Benchmark for beta-Li3PO4 (Pmn21)

Formation energy. Measurements give -2096 kJ/mol, or -2.715 eV/atom (formation enthalpy, powder, 298.15 K, evaluated thermochemical data). Calculations give -2.618 eV/atom with r²SCAN+rVV10, -2.509 eV/atom with HSE06 hybrid DFT, -2.243 eV/atom with RPBE, -2.61 eV/atom with the RPA on formation and cohesion (on r²SCAN's orbitals), -2.436 eV/atom with DFT (PBE), -2.489 eV/atom with DFT (PBEsol), -2.588 eV/atom with r2SCAN meta-GGA, -2.438 eV/atom with BLYP and -2.617 eV/atom with MACE-MPA-0+D3(BJ) (machine-learned potential).

Density. In the lab it is 2.46 g/cm³ (lithiophosphate, measured specific gravity). Calculations give 2.421 g/cm³ with DFT (PBE), 2.54 g/cm³ with r²SCAN+rVV10, 2.491 g/cm³ with DFT (PBEsol), 2.51 g/cm³ with r2SCAN meta-GGA and 2.5 g/cm³ with HSE06 hybrid DFT.

Highest zone-center phonon (calculated without LO-TO splitting). Measurements give 1093 cm⁻¹ (powder, infrared absorption). Calculations give 1025 cm⁻¹ with DFT (PBEsol), 1006 cm⁻¹ with DFT (PBE), 1056 cm⁻¹ with r²SCAN+rVV10 and 1055 cm⁻¹ with r2SCAN meta-GGA.

Volume. Experiment gives 9.72 Å³/atom (diffraction). Calculations give 9.58 Å³/atom with r2SCAN meta-GGA, 9.647 Å³/atom with DFT (PBEsol), 10.52 Å³/atom with RPBE, 10.16 Å³/atom with MACE-MPA-0 (machine-learned potential), 9.63 Å³/atom with HSE06 hybrid DFT, 9.47 Å³/atom with r²SCAN+rVV10, 9.557 Å³/atom with PET-MAD-S 1.6 (machine-learned potential), 9.659 Å³/atom with PET-OMAD-S (machine-learned potential), 9.726 Å³/atom with MACE-MPA-0+D3(BJ) (machine-learned potential), 9.928 Å³/atom with DFT (PBE), 10.29 Å³/atom with BLYP, 9.505 Å³/atom with mBEEF, 9.216 Å³/atom with DFT-LDA and 9.477 Å³/atom with PET-OMat-S+D3(BJ) (machine-learned potential).